Computed values

[r2SCAN meta-GGA] MnPt2Zn8(010) surface [Immm], 7.0 Å film (remark: not the ground state): density of states within about 0.2 eV of the Fermi level = 0.338 states/eV per atom, spin polarisation near the Fermi level = -6.05 %, largest spin moment on one atom = 4.107 μB
[DFT (PBEsol)] Mo2VO6 [P42/mnm] (remark: doubtful; without LO-TO splitting): highest zone-center phonon frequency = 764 cm⁻¹
[PET-MAD-S 1.6 (machine-learned potential)] HfMoSi4 [P4/mmm]: volume = 14.5 Å³ per atom
[r2SCAN meta-GGA] YMnCo4 [F-43m], neutral missing yttrium atom, 24-atom cell (remark: doubtful): net spin moment of the cell = 41.73 μB
[HSE06 hybrid DFT] Ga4BNP4 [Cm]: formation energy = -0.32 eV per atom
[HSE06 hybrid DFT] Cs2TaF2Br4 [C2/m], (110) surface, 6.1 Å film: density of states within about 0.2 eV of the Fermi level = 0.553 states/eV per atom
[r2SCAN meta-GGA] FrK2H3 [P-3m1]: formation energy = -0.24 eV per atom
[HSEsol] ordered PbSe0.5Te0.5(010) surface [Pmn2_1], 12.6 Å film (remark: doubtful: the cells may differ in a second way, such as a distortion that only some of them made, so their differences needn't come from the stated change): theoretical smallest direct gap = 1.115 eV [measured: bulk PbSe0.5Te0.5 (alloy, Fm-3m): band gap 0.3 eV (300 K, optical gap)]
[r2SCAN meta-GGA] Mg2RhCoSb2 [C2/c], Bi substituting for Sb, 1 in 8: lattice constant a = 8.587 Å, lattice constant b = 12.43 Å, lattice constant c = 6.034 Å, mean distance from the doped site to its 10 nearest neighbours = 2.958 Å, change in volume per atom = 0.854 %
[r2SCAN meta-GGA] ZnSiAsP [I2_12_12_1]: bulk modulus = 86 GPa
[r2SCAN meta-GGA] SiBiTe3, Ge substituting for Bi in a sheet, 1 in 6: substitution energy = 1.10 eV
[HSEsol] MoAl(100) surface [P4/nmm], 8.0 Å film (remark: doubtful: it includes the strain energy of another functional's geometry): surface energy = 2.99 J/m²
[PET-OMAD-S (machine-learned potential)] ordered Ba1.5Sr1.5SnTe4 [Pm]: shear modulus (Hill average) = 16.74 GPa, Young's modulus (Hill average) = 42.72 GPa, highest zone-centre vibration of the computed cell = 138.1 cm⁻¹, energy of mixing from Ba3SnTe4 and Sr3SnTe4 in the Pmm2 structure = 15.83 meV/atom, Poisson's ratio (Hill average) = 0.276, longitudinal speed of sound in a polycrystal = 3.187 km/s
[TM] GaAlNP [P-4m2], Sn substituting for Al, 1 in 8: density of states within about 0.4 eV of the Fermi level = 0.068 states/eV per atom
[DFT (PBEsol)] K2LiRhH6 [Fm-3m]: volume = 11.6 Å³ per atom
[vdW-DF2] CuZnOS(11-20) surface [P3m1], 6.6 Å film: density of states within about 0.2 eV of the Fermi level = 0.470 states/eV per atom
[DFT (PBEsol)] ScAgAs2 [P4/nmm]: volume = 18.0 Å³ per atom
[vdW-DF2] MgPtIn4 [I4/mcm], (100) surface, 10.3 Å film (remark: doubtful: it includes the strain energy of another functional's geometry): surface energy = 0.30 J/m²
[DFT (PBEsol)] MnFeGa [I4mm], neutral manganese-on-gallium antisite defect, 27-atom cell (remark: doubtful: the cells may be in different spin or electronic states, so their differences needn't come from the stated change): density of states within about 0.4 eV of the Fermi level = 0.859 states/eV per atom, spin polarisation near the Fermi level = 2.91 %, net spin moment of the cell = 3.906 μB
[r2SCAN+SOC] NbWMo6 [P4/mmm]: density of states within about 0.4 eV of the Fermi level = 0.473 states/eV per atom
[DFT (PBEsol)] CuBC4N4 [P-43m], chlorine replacing nitrogen, 1 in 16: net spin moment of the cell = 2 μB, largest spin moment on one atom = 0.798 μB
[DFT-LDA] Sc4C2SbP [P-6m2], neutral native antimony interstitial, 32-atom cell: density of states within about 0.4 eV of the Fermi level = 0.236 states/eV per atom
[rMS-RPBEl] Y2Pd6B [P4/mmm]: density of states within about 0.4 eV of the Fermi level = 0.368 states/eV per atom
[HSE06 hybrid DFT] ordered CaPb2Te1.5Se1.5 [Pmmm]: theoretical band gap = 1.33 eV